Calculated properties

BaCuSnO4 (I4mm), pressurized to 10 GPa
functional: PBEsol
remark: doubtful
mean density of states in a window of roughly ±0.2 eV centred on EF: 0.140 states/eV per atom

NbVO5 (Cm), biaxially strained by +2.4% in the (010) plane
functional: PBEsol
cell length a: 12.54 Å
b lattice parameter: 3.639 Å
theoretical density: 3.966 g/cc
average nearest-neighbor distance: 1.755 Å
shortest V–neighbor distance in the first coordination shell: 1.588 Å
first-shell V bond distance (max.): 2.097 Å

SnReS3Se (P3m1)
functional: PBE
total magnetic moment per atom: 0.14 μB per atom

InAl4P5 (R3m), -0.5% axial strain in the [0001] direction
functional: PET-OMat-S (machine-learned potential)
mean atomic volume: 21.8 A^3/atom

beta-MgCl2 (P-3m1), +1.5% biaxial strain in the (0001) plane, other dimensions held
functional: rVV10
remark: without LO-TO splitting
maximum zone-center phonon frequency (no LO-TO splitting): 320 1/cm

GeSiO4 (P-421m)
functional: GW (G0W0@PBE)
calculated smallest valence-to-conduction band gap at the same k-point: 4.975 eV

ThP2C (R-3m), at the lattice parameters of ThB2C
functional: r²SCAN
calculated bandgap: 0.00 eV

LiPb2O6I (Fm-3m)
functional: HSE06@PBE
calculated smallest valence-to-conduction band gap at the same k-point: 3.912 eV

Ir2Pd (I4/mmm), -2% uniaxial strain along [001]
functional: PET-OMAD-S (machine-learned potential)
mean atomic volume: 14.1 A^3/atom

Al5As2Sb3 (I-4m2), biaxially strained by +1% in the (001) plane
functional: PBE+D3(BJ)
remark: without LO-TO splitting
maximum zone-center phonon frequency (no LO-TO splitting): 355 1/cm

indium(II) sulfide (I4/mcm)
functional: LDA
remark: without LO-TO splitting
maximum zone-center phonon frequency (no LO-TO splitting): 335 1/cm
experiment: InS (Pnnm): highest zone-centre phonon 317.6 cm⁻¹ (single crystal, 300 K, Raman scattering)

CrTaS4 (P-6m2), pressurized to 0.5 GPa
functional: LDA (VWN)
mean density of states in a window of roughly ±0.2 eV centred on EF: 0.435 states/eV per atom